| Formula | Space group | experimental value | Functional | Least direct gap by evGW0 [eV] |
|---|---|---|---|---|
| iridium diphosphide | P2$_1$/c | - | evGW0 from r2SCAN | 2.06 |
| MgNb2O4 | Pnnm | - | evGW0 from r2SCAN | 2.39 |
| Cs$_2$ZnSn | Cmcm | - | evGW0 from r2SCAN | 1.33 |
| cubic boron arsenide | F$\bar{4}$3m | smallest direct gap = 4.12 eV (zinc blende, 300 K, spectroscopic ellipsometry) | evGW0 from r2SCAN | 4.42 |
| BeBON | R3m | - | evGW0 from r2SCAN | 8.92 |
| cubic aluminum arsenide | - | smallest direct gap = 3.0 eV (approximate) | evGW0 from r2SCAN | 3.28 |